H₂Mg₂SiO₅ (No. 44), +1% (001) biaxial strain
functional: r²SCAN
conduction-band effective mass: 0.47 m_e

MoWO₆ (No. 99), +1.2% (001) biaxial strain
functional: PBE
cell length a: 5.395 Å
lattice constant c: 4.011 Å
density ρ: 5.346 g/cc
mean nearest-neighbour distance: 1.833 Å
d_min(Mo–first shell): 1.719 Å
longest Mo bond length in the first coordination shell: 1.922 Å

Ag3PS3 (R3c)
functional: PBE
mean atomic volume: 22.2 Å3/atom

Zr₂FeLiO₆ (No. 25), at 8 GPa
functional: r²SCAN
largest local spin magnetic moment μ_spin: 4.068 μ_B

PtSr₂TeO₆ (No. 12)
functional: HSE06@PBE
computed VBM–CBM gap: 3.85 eV

Mo (Im-3m), at 12 GPa
functional: r²SCAN
DOS near EF (about ±0.2 eV): 0.566 states/eV per atom
Fermi velocity averaged over the Fermi surface: 8.571 10⁵ m/s

Bi₂Rb (No. 227)
functional: PET-OMat-S (machine-learned potential)
mean atomic volume: 38.0 Å3/atom

perovskite MgGeO₃, +1.5% uniaxial strain parallel to [001]
functional: PBEsol
mean atomic volume: 9.3 Å3/atom
expt.: unstrained MgGeO3 (C2/c): volume 10.88 Å³/atom (293 K, diffraction)

Mo₂NbTaP₄ (No. 38), +3% (001) biaxial strain
functional: PBEsol
DOS near EF (about ±0.2 eV): 0.501 states/eV per atom

2H-SiC, uniaxially strained by -2.25% along [112̄0], zero transverse strain
functional: rev-vdW-DF2
conduction-band effective mass: 0.35 m_e
expt.: unstrained SiC (α, P63mc): electron mass 0.6 m_e (averaged effective mass)

Ga₆ZnSiN₈ (No. 6)
functional: LDA
computed VBM–CBM gap: 1.72 eV

AuPd3 (R-3m)
functional: PBE
density ρ: 13.42 g/cc
mean nearest-neighbour distance: 2.797 Å
cell length a: 2.826 Å
lattice constant c: 27.70 Å
average Pd-site bond length (12 nearest neighbors): 2.820 Å

NiPdSi₂ (No. 31), -1% uniaxial strain parallel to [001]
functional: r²SCAN
DOS near EF (about ±0.2 eV): 0.264 states/eV per atom

PbCsBr₂Cl (No. 123), -2% (110) biaxial strain
functional: AM05
frequency of the lowest Γ-point optical mode (negative values denote imaginary frequencies): -56.47 cm^-1

V₂ZnO₆ (No. 12)
functional: PBE
remark: doubtful: this method may have relaxed the cell to another structure than the given one
d_min(V–first shell): 1.656 Å
longest V bond length in the first coordination shell: 2.048 Å

antiperovskite Li₃OF
functional: LDA
remark: without LO-TO splitting
maximum zone-center phonon frequency (no LO-TO splitting): 813 cm^-1

IrRu₂NbO₈ (No. 35)
functional: revTPSS
computed VBM–CBM gap: 0.00 eV

Ti₂SiGe (No. 187), -0.8% (0001) biaxial strain
functional: PBEsol
cell length a: 3.448 Å
lattice constant c: 6.524 Å
density ρ: 4.856 g/cc
mean nearest-neighbour distance: 2.562 Å
d_min(Ti–first shell): 2.551 Å
longest Ti bond length in the first coordination shell: 2.596 Å

Ru₄Mo (No. 187), +2% (0001) biaxial strain, out-of-plane dimension fixed
functional: PBEsol
mean nearest-neighbour distance: 2.666 Å
d_min(Ru–first shell): 2.640 Å
longest Ru bond length in the first coordination shell: 2.765 Å

GaInAsSb (No. 156)
functional: r²SCAN
remark: doubtful: it includes the strain energy of another functional's geometry
formation energy per atom: -0.26 eV atom⁻¹

Hg₂Sb₂Te₅ (No. 164), ordered P3̄m1 structure with 29% unlike-atom pairs
functional: PBEsol
DOS near EF (about ±0.4 eV): 0.337 states/eV per atom

W2Mo2Se7Te (P3m1)
functional: PBE+D3(BJ)
formation energy per atom: -0.55 eV atom⁻¹

KHF₂ (No. 140), +2.4% (110) biaxial strain, out-of-plane dimension fixed
functional: HSE06@PBE
computed Eg^dir: 9.519 eV

PbGe₂ (No. 164)
functional: LAK
formation energy per atom: 0.17 eV atom⁻¹

InTe (I4/mcm), +1% biaxial strain in the (001) plane
functional: SevenNet-l3i5 (machine-learned potential)
remark: without LO-TO splitting
maximum zone-center phonon frequency (no LO-TO splitting): 163 cm^-1

Ga3InN4 (I4/mmm), on the lattice of Sc3InN4
functional: MACE-MPA-0 (machine-learned potential)
remark: without LO-TO splitting
maximum zone-center phonon frequency (no LO-TO splitting): 473 cm^-1

TlCsIBr (No. 123)
functional: PET-MAD-S 1.6 (machine-learned potential)
remark: without LO-TO splitting
maximum zone-center phonon frequency (no LO-TO splitting): 96 cm^-1

Al₄SbAs₃ (No. 215)
functional: PET-MAD-S 1.6+D3(BJ) (machine-learned potential)
mean atomic volume: 24.1 Å3/atom

ZnCdSi₂O₆ (No. 146)
functional: PBEsol
remark: doubtful
harmonic average of the effective mass of holes over crystal directions: 2.026 m_e

ZnPb₂I₆ (No. 156), fixed Pb₂CdI₆ cell
functional: PBEsol+D3
computed VBM–CBM gap: 1.41 eV

VScC₂ (No. 166)
functional: PET-OMat-S (machine-learned potential)
compression modulus: 221 GPa

Al₃Ni₉C (No. 123), +2.4% (001) biaxial strain, out-of-plane dimension fixed
functional: PBE
mean nearest-neighbour distance: 2.263 Å
d_min(Ni–first shell): 1.857 Å
longest Ni bond length in the first coordination shell: 2.685 Å